{"compound": "ScO₂", "space_group": "C2/m", "system": "-1.2% (001) biaxial strain", "method": "AM05", "calculated minimum direct band gap [eV]": 3.471}
{"compound": "CF₅NS₂", "space_group": "P1̄", "system": "+2% (100) biaxial strain", "method": "DFT-LDA", "calculated minimum direct band gap [eV]": 3.360}
{"compound": "Ag₆PNbS₈", "space_group": "P4̄m2", "method": "GGA-PBEsol", "calculated minimum direct band gap [eV]": 1.586}
{"compound": "Ca₂SrUO₆", "space_group": "R3̄", "method": "HSE", "calculated minimum direct band gap [eV]": 4.210}
{"compound": "α-PbO", "space_group": "P4/nmm", "system": "+2% uniaxial strain along [100], other dimensions held", "method": "vdW-DF3-opt2", "calculated minimum direct band gap [eV]": 2.235, "measured": "unstrained PbO (P4/nmm): smallest direct gap 2.84 eV (300 K, optical absorption)"}
{"compound": "Cd₂Al₂S₄Se", "space_group": "P3̄m1", "method": "r2SCAN+D3(BJ)", "calculated minimum direct band gap [eV]": 1.133}
{"compound": "Pb₄Zn₄S₇Se", "space_group": "P3m1", "method": "r2SCANh", "remark": "doubtful: the gap is so narrow that the bands may be crossed or inverted", "calculated minimum direct band gap [eV]": 1.044}
{"compound": "Cs₄MgCdGe₂", "space_group": "C2/m", "method": "PBEsol0", "calculated minimum direct band gap [eV]": 1.235}
{"compound": "Hf2PtS2Se4", "space_group": "Cm", "system": "+2% uniaxial strain along [001], other dimensions held", "method": "r2SCAN+D3(BJ)", "calculated minimum direct band gap [eV]": 1.230}
{"compound": "RbYIn2Br6", "space_group": "R3", "system": "+1.6% biaxial strain in the (10-10) plane, other dimensions held", "method": "HSE", "calculated minimum direct band gap [eV]": 4.333}
{"compound": "CuTeBiSe", "space_group": "R3m", "method": "r2SCANh", "calculated minimum direct band gap [eV]": 1.419}
{"compound": "C₂H₃AuClN", "space_group": "P2₁/m", "system": "under 0.5 GPa", "method": "DFT-LDA", "calculated minimum direct band gap [eV]": 3.851}
{"compound": "La₃CuTiSe₇", "space_group": "P6₃", "method": "LAK", "calculated minimum direct band gap [eV]": 1.727}
{"compound": "CuAuAl₂S₄", "space_group": "I4̄", "system": "under 2 GPa", "method": "GGA-PBEsol", "calculated minimum direct band gap [eV]": 1.313}
{"compound": "ordered ZnS₀.₆Se₀.₄", "space_group": "R3m", "system": "uniaxial strain ∥ [0001]: -2.25%", "method": "r2SCANh", "calculated minimum direct band gap [eV]": 2.782}
{"compound": "C₂₈H₁₄Cl₂N₄", "space_group": "P1̄", "system": "+2.25% (001) biaxial strain", "method": "HSE06+D3(BJ)", "remark": "doubtful: the k-mesh, or the interpolation on it, may be too coarse", "calculated minimum direct band gap [eV]": 0.234}
{"compound": "C₈H₈O₂Te₂", "space_group": "P1̄", "system": "-0.5% (001) biaxial strain", "method": "HSE06+D3", "calculated minimum direct band gap [eV]": 1.243}
{"compound": "kesterite-type Cu₂ZnGeS₄", "system": "uniaxial strain ∥ [110]: -3%", "method": "DFT-LDA", "calculated minimum direct band gap [eV]": 0.708, "measured": "unstrained Cu2ZnGeS4 (I-4): band gap 2.25 eV (single crystal, spectroscopic ellipsometry at room temperature)"}
{"compound": "SrMg₄O₅", "space_group": "C2/m", "method": "r²SCAN", "calculated minimum direct band gap [eV]": 4.330}
{"compound": "TiS₂", "space_group": "P6₃mc", "method": "QSGW", "calculated minimum direct band gap [eV]": 1.369}
{"compound": "Mg₃Pb₄S₃Se₄", "space_group": "R3m", "method": "HSE", "calculated minimum direct band gap [eV]": 1.386}
{"compound": "La₂NSeF", "space_group": "C2/m", "method": "M06-HF", "calculated minimum direct band gap [eV]": 8.101}
{"compound": "Pb₆S₅Se", "space_group": "C2/m", "system": "uniaxial strain ∥ [100]: +1.6%", "method": "TPSS", "calculated minimum direct band gap [eV]": 0.427}
{"compound": "BaSnO₃", "space_group": "R3̄", "system": "under 20 GPa", "method": "HSE", "calculated minimum direct band gap [eV]": 5.374, "measured": "BaSnO3 (Pm-3m) at ambient pressure: smallest direct gap 3.5 eV (single crystal, onset of direct absorption, approximate, ellipsometry)"}